MACE-MPA-0 (machine-learned potential) predicts that SnBi5 (P-62m) has a formation energy from the elements of 0.10 eV atom⁻¹.
SevenNet-l3i5 (machine-learned potential) gives Co$_2$CS (Pmn2$_1$) (-0.5% biaxial strain in the (010) plane) (remark: doubtful: it relaxed to a cell whose proportions differ from the given one's by over 8%) an energy difference ΔE with respect to the unstrained lattice of 0.340 meV/atom and an average in-plane normal stress (+ tensile, − compressive) of -0.999 GPa.
In experiments on unstrained Li2TiSiO5 (P4/nmm), a = 6.438, c = 4.4 Å (X-ray powder diffraction). GGA-PBEsol predicts that Li2TiSiO5 (P4/nmm) (+0.75% biaxial strain in the (001) plane) has an a-axis length of 6.482 Å, a cell parameter along the c axis of 4.340 Å, a volumetric mass density of 3.093 g/cm³, a mean NN distance of 1.747 Å, a shortest Si–X distance (X in the first shell) of 1.641 Å and a longest Si–X distance (X = first-shell neighbor) of 1.641 Å.
PBE+D3(BJ) predicts that InB$_7$N$_6$P$_2$ (Cm) has a volumetric mass density of 3.196 g/cm³, a mean NN distance of 1.563 Å, an a-axis length of 28.98 Å, a b-axis length of 2.700 Å, a cell parameter along the c axis of 4.482 Å and a β (conventional cell) of 94.25 degrees.
GGA-PBE predicts that Li$_3$Ni$_4$NbO$_8$ (C2/m) (spins alternating (010) planes) has a volumetric mass density of 5.279 g/cm³ and a mean NN distance of 2.041 Å.
r²SCAN predicts that RbAu$_3$S$_2$ (C2/m) (-2.25% uniaxial strain along [010], other dimensions held) has a calculated lowest direct bandgap of 1.663 eV.
B3LYP gives CaTiMoO$_6$ (P312) (+2% uniaxial strain along [0001]) a calculated bandgap energy of 4.38 eV.
r²SCAN predicts that ordered Sn$_{0.125}$Si$_{0.875}$ (P$\bar{4}$m2) has a G$_{VRH}$ of 60.30 GPa, a VRH Young's modulus of 147.1 GPa, a C$_{11}$ of 176.3 GPa, a C$_{12}$ of 29.58 GPa and a C$_{13}$ of 56.44 GPa.
GGA-PBEsol predicts that ordered In$_{0.25}$Al$_{0.75}$N (Cm) has a harmonic average of the effective mass of holes over crystal directions of 0.622 m_0.
PET-OMAD-S (machine-learned potential) predicts that InGaAlAs$_3$ (Imm2) (+1.5% biaxial strain in the (100) plane) has an energy difference ΔE with respect to the unstrained lattice of 4.223 meV/atom and an average in-plane normal stress (+ tensile, − compressive) of 1.794 GPa.
r²SCAN gives Ga$_6$PSb$_5$ (Cm) a calculated bandgap energy of 0.00 eV.
SevenNet-l3i5+D3(BJ) (machine-learned potential) predicts that CdHg2Zn3Se6 (Cm) has a formation energy from the elements of -0.46 eV atom⁻¹.